## Sc₆Ru₅Sn (space group C2/m), lutetium-on-scandium substitution (LuSc) (9-fold site), 1 in 12
PBEsol results
density of states within about 0.4 eV of the Fermi energy: 0.443 states/eV per atom

## BaSr₂Mn₂Si₄O₁₄ (space group C2)
PBEsol results
V/N: 13 Å^3/atom
observed: volume = 12.65 Å³/atom (diffraction)

## Pt₇Cu (space group Fm3̄m), tin-on-platinum substitution (SnPt) (next to 2 Cu and 10 Pt), 1 in 28
SOGGA results
density of states within about 0.4 eV of the Fermi energy: 1.092 states/eV per atom

## RbLi₂YCl₆(112̄0) surface (space group R3̄), 9.7 Å film
rev-vdW-DF2 results
remark: doubtful: it includes the strain energy of another functional's geometry
γ_surf: 0.3 J/m2

## Al4HfZr2C6 (space group R-3m), neutral Zr interstitial, 52-atom cell
r2SCAN+SOC results
density of states within about 0.4 eV of the Fermi energy: 0.066 states/eV per atom

## TaNbRu5Co (space group P4/mmm), neutral Nb-on-Ta antisite, 32-atom cell
mBEEF results
density of states within about 0.4 eV of the Fermi energy: 1.050 states/eV per atom

## Ta₂Ni₃PdAu₂ (space group C222)
BEEF-vdW results
calculated band gap: 0.0 eV

## AgNi₅Te₈ (space group I4̄m2)
r2SCAN+SOC results
density of states within about 0.4 eV of the Fermi energy: 0.611 states/eV per atom